First-principles data

| crystal | symmetry | case | theory | remark | result | observed |
|---|---|---|---|---|---|---|
| CsTa2WS6 | P63/mcm | - | r2SCAN | - | atomic volume 25.5 Å³ per atom | - |
| Li6Cu4Be5HfSn4S20 | I-4 | - | r2SCANh | - | computed band-gap energy 2.69 eV | - |
| CaAl2Si2 | P-3m1 | - | r2SCAN | - | atomic volume 21.1 Å³ per atom | volume 21.11 Å³/atom (diffraction) |
| TlTi3S6 | C2/m | - | r2SCAN | - | atomic volume 23.5 Å³ per atom | - |
| BaAg5Al7 (101) surface | Imm2 | - | r2SCAN | on the second side of (101), nearest to Al | r²SCAN barrier height ΔE‡ for dissociating adsorbed NH3 1.12 eV; r²SCAN barrier height Eb for dissociative chemisorption of gaseous NH3 0.29 eV; EFS(NH3 dissociation, adjacent fragments, r²SCAN) -1.29 eV; r2SCAN saddle-point energy for NH3 dissociation 0.29 eV | - |
| Zr3O3N2 | Cmcm | neutral O vacancy (V_O), at the O-rich extreme | r2SCAN | - | formation energy E_f 6.48 eV | - |
| YCu3Al4O12 | Im-3 | - | B3LYP | - | atomic volume 9.2 Å³ per atom | - |
| AgNiO2 (001) surface | Pmmn | - | r2SCAN | - | work function φ 4.41 eV | - |